DFT results

Crystal; Space group; System; Functional; Remark; Result; observed
ordered BeSn0.5Ge0.5SbAs; C2; -; HSE06; -; calculated band gap 0.51 eV; -
Ti3Mo2; R-3m; biaxially strained by +2% in the (0001) plane; HSE06; -; "DOS near EF (about ±0.2 eV) 0.785 states/eV per atom; strain-induced change in total energy 13.66 meV/atom; average in-plane stress (tensile positive) 6.175 GPa"; -
VPd; P4/mmm; -; revTPSS; -; cell volume per atom 13.7 Å3/atom; -
LiTlCl2; Cmcm; -3% biaxial strain in the (010) plane; HSE06; -; calculated minimum direct band gap 4.531 eV; -
SrSbPO6; P312; -; r2SCAN; -; "D_calc 4.883 g/cm³; average nearest-neighbour interatomic distance 1.846 Å; a 4.951 Å; c 5.387 Å; P-site bond length averaged over the 6 nearest neighbours 1.730 Å"; -
MgCd3Se4; P-43m; -; r2SCAN; -; cell volume per atom 28.2 Å3/atom; -
CsSrIrH6; F-43m; on the lattice of CsBaIrH6; r²SCAN+SOC; -; calculated band gap 2.88 eV; -
La3Al4Ge2; P-62m; -; r2SCAN; -; ΔEf -0.64 eV/atom; -
VF5 (vanadium pentafluoride); P4/n; under 3 GPa; SevenNet-l3i5+D3(BJ) (machine-learned potential); doubtful: it relaxed to a cell whose proportions differ from the given one's by over 8%; cell volume per atom 11.8 Å3/atom; VF5 (Pnma) at ambient pressure: volume = 14.16 Å³/atom (diffraction)
BC8 silicon; -; -; modified Tersoff (force field); -; cell volume per atom 18.1 Å3/atom; volume = 18.26 Å³/atom (diffraction)
Sn2Si5Ge; Pm; -; PBEsol; -; "Hill-averaged shear modulus GH 43.73 GPa; modulus of elasticity (Hill average) 108.8 GPa; maximum zone-centre vibrational frequency of the computational cell 453.0 1/cm; enthalpy of mixing ΔH_mix from the R3m end members SnGe3 and SnSi3 9.260 meV/atom; ν (Hill average) 0.244; hardness (Vickers, empirical estimate) 6.603 GPa"; -
La2RhZnC; P4/mmm; -; PET-MAD-S 1.6 (machine-learned potential); -; wavenumber of the lowest-lying optical phonon at the Brillouin zone centre (negative if imaginary) 29.00 1/cm; -
TiVIr2O8; Immm; -; r2SCAN; -; ΔEf -1.91 eV/atom; -
MnPdCuGe2; I-4m2; -; HSE03; without LO-TO splitting; maximum zone-center phonon frequency (no LO-TO splitting) 304 1/cm; -
SrMgAgSn2; I-4m2; under uniaxial strain of +3% in the [001] direction; WC; -; DOS near EF (about ±0.2 eV) 0.232 states/eV per atom; -
Cs2AlVTe4; C2; -; HSE06; -; magnetization M 0.25 μB per atom; -
MgPt6Ag; Fm-3m; -; WC; -; ΔEf -0.27 eV/atom; -
MgZn2In2O6; R3m; -2% biaxial strain in the (11-20) plane; r2SCAN; -; "c 40.71 Å; D_calc 5.811 g/cm³; average nearest-neighbour interatomic distance 1.982 Å; shortest O–neighbor distance in the first coordination shell 1.905 Å; first-shell O bond distance (max.) 2.218 Å; ε⊥ (normal to the (11-20) plane) 2.222 %"; -
ordered Ba0.5Ca0.5PtO3; Amm2; -; r2SCAN; -; calculated minimum direct band gap 1.380 eV; -
Mo4GaC2As; P-6m2; on the lattice of V4GaC2As; PBEsol; -; DOS near EF (about ±0.2 eV) 0.522 states/eV per atom; -
Au2ZnSiS4; Pmn21; -; DD-PBE0+SOC; -; calculated minimum direct band gap 2.493 eV; -
CaIrSn; P4/nmm; under 6 GPa; r2SCAN; -; DOS near EF (about ±0.2 eV) 0.434 states/eV per atom; -
VCo3Zn2; P4/mmm; -; PBEsol; -; calculated band gap 0.00 eV; -
Li2TlPO4; I-42m; -; PET-MAD-S 1.6 (machine-learned potential); without LO-TO splitting; maximum zone-center phonon frequency (no LO-TO splitting) 965 1/cm; -
CsGeTeS2; P1; -; PBEsol; -; cell volume per atom 33.5 Å3/atom; -
ordered Zn0.6Cd0.4S0.4Te0.6; Cm; -; HSE06; -; cell volume per atom 27.4 Å3/atom; -
Y3ZnGa3Ge2; P-62m; -; r2SCAN; -; ΔEf -0.69 eV/atom; -
In5AlP4As2; P3m1; -; GFN1-xTB (tight binding); -; "Hill-averaged shear modulus GH 21.84 GPa; modulus of elasticity (Hill average) 58.80 GPa; elastic stiffness c11 94.74 GPa; elastic stiffness c12 50.83 GPa; elastic stiffness c13 41.26 GPa; elastic stiffness c33 119.3 GPa"; -
SrBeSbH; P3m1; +3% strain along the [0001] axis, no transverse cell relaxation; HSE06; -; "average nearest-neighbour interatomic distance 1.988 Å; shortest Sr–neighbor distance in the first coordination shell 2.495 Å; first-shell Sr bond distance (max.) 2.495 Å"; -
MgHfO3 (magnesium hafnate); R3c; -; SevenNet-l3i5 (machine-learned potential); -; ΔEf -3.19 eV/atom; -
TaV2Ru; F-43m; -; PBEsol; -; "DOS near EF (about ±0.2 eV) 0.614 states/eV per atom; average Fermi velocity 4.538 10⁵ m/s; Hill-averaged shear modulus GH 93.07 GPa; modulus of elasticity (Hill average) 247.5 GPa; elastic stiffness c11 416.6 GPa; elastic stiffness c12 155.4 GPa"; -
ordered Mg0.125Zn0.875S; P3m1; -; PBEsol; -; "harmonic mean of the directional hole effective masses 0.472 mₑ; Hill-averaged shear modulus GH 30.83 GPa; modulus of elasticity (Hill average) 81.39 GPa; elastic stiffness c11 118.4 GPa; elastic stiffness c12 58.08 GPa; elastic stiffness c13 46.66 GPa"; -